Calculated properties

| crystal | space group | system | experiment | method | remark | average volume per atom [Å³/atom] |
|---|---|---|---|---|---|---|
| anti-ThCr2Si2-type Er2BiO2 | - | - | - | r²SCAN | - | 20.5 |
| SrSbBiO6 | No. 149 | - | - | PBEsol+D4 | - | 15.0 |
| Zn2Ga2Sn2BiSb5 | No. 5 | - | - | GAM | - | 34.5 |
| tetragonal lead(II) titanate | No. 99 | under biaxial strain of -1% in the (110) plane | unstrained PbTiO3 (P4mm): volume = 12.62 Å³/atom (298 K, diffraction) | LDA | doubtful: it relaxed to a cell whose proportions differ from the given one's by over 8% | 11.9 |
| tristrontium aluminate | No. 139 | under biaxial strain of +0.8% in the (001) plane | - | PET-OMAD-S+D3(BJ) (machine-learned potential) | - | 12.6 |
| Au4S4IBr3 | No. 1 | - | - | PET-MAD-S 1.6+D3(BJ) (machine-learned potential) | - | 26.5 |
| VW | No. 227 | under biaxial strain of +0.75% in the (111) plane | - | r2SCAN+SOC | - | 14.7 |
| SnZnTe2 | No. 160 | - | - | LDA | - | 30.3 |
| Al2SSe2 | No. 9 | under biaxial strain of +1% in the (010) plane | - | GGA-PBEsol | - | 24.0 |
| K2AgIrCl6 | No. 164 | -0.5% uniaxial deformation along [1-100] | - | r²SCAN | - | 27.8 |
| MgInBr2Cl | No. 123 | +1% uniaxial deformation along [110] | - | GGA-PBEsol | - | 27.0 |
| Sc2Co4BCSi2 | No. 38 | - | - | GGA-PBEsol | - | 11.2 |
| BiSbO3 | No. 33 | +1.5% uniaxial deformation along [100] | - | SevenNet-0 (machine-learned potential) | - | 18.6 |
| ScTaAl4 | No. 216 | - | - | PET-MAD-S 1.6 (machine-learned potential) | - | 16.4 |
| LaYPt2 | Amm2 | -0.8% biaxial strain in the (001) plane | - | HISS | - | 23.6 |
| YPd5Te | No. 123 | - | - | HSE06 | - | 18.2 |
| CsRb2InBr4 | P2/m | +1.2% uniaxial strain along [010] | - | PET-MAD-S 1.6 (machine-learned potential) | - | 42.1 |
| CsRbNa2S2 | P4mm | - | - | GGA-PBEsol | - | 28.3 |
| NbPt2 | No. 63 | - | NbPt2 (Immm): volume = 15.60 Å³/atom (diffraction) | SevenNet-0 (machine-learned potential) | - | 16.5 |
| LaInS2 | No. 38 | - | - | GGA-PBEsol | - | 22.9 |
| NbNi3 | No. 223 | - | NbNi3 (Pmmn): volume = 12.32 Å³/atom (diffraction) | PET-OMAD-S (machine-learned potential) | - | 12.2 |
| zinc monoxide | No. 176 | - | ZnO (P63mc): volume = 11.90 Å³/atom (293 K, diffraction) | PET-OMAD-S (machine-learned potential) | - | 14.2 |
| wurtzite magnesium monoxide | No. 186 | - | MgO (Fm-3m): volume = 9.34 Å³/atom (300 K, diffraction) | GGA-PBEsol | - | 11.9 |
| zircon-type yttrium vanadate | - | - | volume = 13.28 Å³/atom (diffraction) | r²SCAN | - | 13.3 |